Simulation summary

TiMoO2(PO4)2 in P4/n by r2SCAN+rVV10 => theoretical energy band gap 2.36 eV
trigonal Ba5 O15 Ta4 in P-3m1 by HSE06 => theoretical energy band gap 4.55 eV [measured: optical gap 3.97 eV (hexagonal layered perovskite, powder, 298 K, UV-vis diffuse reflectance)]
monoclinic S1 Se1 Sn1 in P2/m by r2SCAN+rVV10 => theoretical energy band gap 1.07 eV [measured: S1 Se1 Sn1 (alloy, P-3m1): band gap 1.59 eV (nanostructure, diffuse reflectance)]
monoclinic sodium tetrafluoroaluminate in P2_1/c by r2SCAN => theoretical energy band gap 7.99 eV
Sn2(BF4)F3 in P3m1 by r2SCAN => theoretical energy band gap 4.54 eV
trigonal Ag2 Br6 Zr1 in P-31m by DD-r2SCANH with spin-orbit coupling => theoretical energy band gap 3.30 eV
tetragonal Ga2 La2 O7 Sr1 in I4/mmm by HSE06 => theoretical energy band gap 4.66 eV
hexagonal Rb3Bi by HSE06 => theoretical energy band gap 0.29 eV
half-Heusler ThPtSn by HSE06 => theoretical energy band gap 1.06 eV
tetragonal Ba2 O4 Po1 in I4/mmm by HSE06 => theoretical energy band gap 0.89 eV
rhombohedral O6 P4 S4 in R3c by HSE06 => theoretical energy band gap 5.55 eV
hexagonal Ag1 As1 Sr1 in P6_3/mmc by r2SCAN+rVV10 => theoretical energy band gap 0.14 eV